Crystal & Space group & Case & experimental value & Theory & Remark & Result \\
\hline
ZrAg4 & - & (001)-oriented slab, about 14 Å thick ({110} on the underlying cubic axes), with Cu for the outermost Ag & - & hybrid DFT (HSE06) & doubtful & electron work function 3.6 eV \\
Mg2Zn2STe3 & Pm & I substituting for S, 1 in 4 & - & hybrid DFT (HSE06) & doubtful & energy of substitution 2.3 eV \\
WTi3Mo2C6 & C2/m & neutral titanium vacancy (site 2 of 2), 36-atom cell, from the pure elements & - & DFT (r2SCAN) & - & defect formation energy 5.3 eV \\
Ag2ClBr & I-42d & (110)-oriented surface, 4.2 Å film & - & DFT-PBEsol & - & surface energy σ 0.1 J/m² \\
Pb3S2Se & C2/c & substitutional arsenic on the selenium site, 1 in 6 & - & r2SCAN+rVV10 & doubtful & energy of substitution 1.5 eV \\
LaRh6Se8 & R-3 & neutral selenium-on-rhodium antisite, 30-atom cell & - & DFT (r2SCAN) & - & mean density of states in a window of roughly ±0.4 eV centred on EF 0.408 states/eV per atom \\
δ-Pd2Al3 & P-3m1 & substitutional vanadium on the aluminum site (6-fold site), 1 in 18 & - & DFT-PBEsol & doubtful & total spin moment per cell 2.119 μB \\
B4As3P & P-43m & - & - & DFT (r2SCAN) & - & directionally averaged hole effective mass (harmonic mean) 0.237 m0; median of the energy distribution of optical transitions 6.079 eV; ΔE_mix vs. F-43m BP and F-43m BAs 11.50 meV/atom \\
Nb5V & C2/m & (100)-oriented surface, 14.5 Å film & - & hybrid DFT (HSE06) & doubtful: it includes the strain energy of another functional's geometry & surface energy σ 2.2 J/m² \\
In3Ga3Se5Te & P3m1 & neutral In-on-Ga antisite (site 2 of 3), 48-atom cell, from the pure elements & - & HSE06+D3(BJ) & doubtful: it includes the strain energy of another functional's geometry & defect formation energy 0.0 eV \\
NiNb2S4Se2 & C2/m & isolated sheet, 2 layers & - & DFT-PBEsol & - & computed energy gap 0.0 eV \\
PtAgBi2O6 & R3 & - & - & DFT (r2SCAN) & doubtful: the average over energy may be far from the value at the Fermi level itself, and can even change the other way & mean density of states in a window of roughly ±0.4 eV centred on EF 0.292 states/eV per atom \\
InAl3Sb2As2 & P1 & - & - & DFT-PBEsol & - & me* 0.07 m0 \\
Hf4ZrS2Se8 & P3m1 & - & - & r2SCAN+D3(BJ) & - & computed max. energy gap near EF 0.630 eV; computed HOMO-LUMO energy gap ΔEHL 0.630 eV \\
Al2BAs3 & Imm2 & (010)-oriented surface, 11.4 Å film & - & DFT-PBEsol & - & ionization potential 4.6 eV \\
Ti6C2N & P42/mnm & - & - & MACE-MPA-0 (machine-learned potential) & - & C44 100.5 GPa; ν_VRH 0.271; polycrystalline longitudinal sound velocity 8.421 km s⁻¹; shear sound speed (polycrystalline) 4.721 km s⁻¹; ΘD (elastic) 668.7 K \\
Co2Pd3Ni3 & Cm & substitutional silver on the palladium site (next to 2 Co, 5 Ni and 5 Pd), 1 in 9 & - & DFT (r2SCAN) & - & energy of substitution 0.5 eV \\
Mg2AuAg & P4/mmm & neutral magnesium vacancy, 32-atom cell & - & hybrid DFT (HSE06) & - & mean density of states in a window of roughly ±0.4 eV centred on EF 0.246 states/eV per atom \\
TiS3 & - & neutral sulfur-on-titanium antisite in a sheet, 32-atom cell & - & TASK & doubtful & electron affinity (EA) 4.9 eV \\
tetradymite (Bi2Te2S) & R-3m & - & band gap = 0.22 eV (polycrystal, from the Seebeck coefficient against temperature) & r2SCAN+D4 & - & computed max. energy gap near EF 0.664 eV; computed HOMO-LUMO energy gap ΔEHL 0.664 eV \\
ZnTe & P6422 & Zr substituting for Zn, 1 in 12 & undoped ZnTe (F-43m): band gap = 2.26 eV (298 K) & hybrid DFT (HSE06) & doubtful: the moment doesn't fit the electron count, so bands are partly filled on this k-mesh & computed max. energy gap near EF 0.436 eV; computed HOMO-LUMO energy gap ΔEHL 0.000 eV; total spin moment per cell 1.751 μB; highest spin moment of any atom 1.125 μB \\
ZrNiBi & F-43m & (110)-oriented surface, 4.4 Å film & - & hybrid DFT (HSE06) & - & computed energy gap 0.0 eV \\
rhombohedral perovskite LaCuO3 & - & neutral lanthanum-on-copper antisite, 40-atom cell & - & DFT (r2SCAN) & - & mean density of states in a window of roughly ±0.4 eV centred on EF 0.212 states/eV per atom \\
Y2Ir4CuP3 & P-4m2 & substitutional tellurium on the phosphorus site (4-fold site), 1 in 12 & - & HSE12s & doubtful: the average over energy may be far from the value at the Fermi level itself, and can even change the other way & mean density of states in a window of roughly ±0.4 eV centred on EF 0.241 states/eV per atom \\
Zr2Sn & I4/mcm & (101)-oriented surface, 10.9 Å film & - & HISS & - & electron work function 3.6 eV \\
Sc3MnC3 & Cmcm & (001)-oriented surface, 9.3 Å film & - & DFT-PBEsol & - & electron work function 3.7 eV \\
GdLuO3 & Pnma & - & - & hybrid DFT (HSE06) & - & computed energy gap 6.1 eV \\
NbCo4Ag & F-43m & neutral oxygen in an interstitial position, 24-atom cell & - & DFT (r2SCAN) & - & largest displacement magnitude among host-lattice atoms 0.402 Å \\
RhCu2Al3 & P4/mmm & (110)-oriented surface, 10.7 Å film & - & r2SCAN+SOC & - & computed energy gap 0.0 eV \\
PbHfO3 & R-3 & (11-20)-oriented surface, 11.0 Å film & - & DFT-PBEsol & - & surface energy σ 0.8 J/m² \\
PtPdAl & Pnma & neutral aluminum vacancy, 24-atom cell & - & DFT (r2SCAN) & - & mean density of states in a window of roughly ±0.4 eV centred on EF 0.358 states/eV per atom \\
Rh2AgSe4 & I41/amd & neutral Ag-on-Rh antisite, 28-atom cell & - & DFT (r2SCAN) & - & mean density of states in a window of roughly ±0.4 eV centred on EF 0.537 states/eV per atom \\